DFT results

Within r²SCAN, CdPdRh2O6 [Cmmm] is found to have a real permittivity ε′ at 633 nm of 8.5 and an Im(ε) at 633 nm of 3.1. Zr2Pd9Sb [P4/mmm, #123] was studied in r²SCAN, where its occupation n_5p per Sb atom equals 3.2 and its band center ε_5p − EF of occupied Sb states equals -4.60 eV. KBe2(BO3)F2 [R32] was studied in r²SCAN, where its unsigned quadrupole coupling constant (QCC) of Be equals 0.239 MHz, its highest zero-field quadrupole resonance frequency of the Be nuclei equals 0.120 MHz, its main component Vzz of the EFG tensor at B equals 2.64 ×10²¹ V/m², its B-site field-gradient asymmetry parameter equals 0.00, its unsigned quadrupole coupling constant (QCC) of B equals 2.59 MHz and its highest zero-field quadrupole resonance frequency of the B nuclei equals 1.29 MHz. In experiments on C14H13NO2 (P-1), the volume is 9.79 Å³/atom (296 K, diffraction). Within r2SCAN+rVV10, C14H13NO2 [P-1, #2] is found to have a volume of 9 Å3/atom.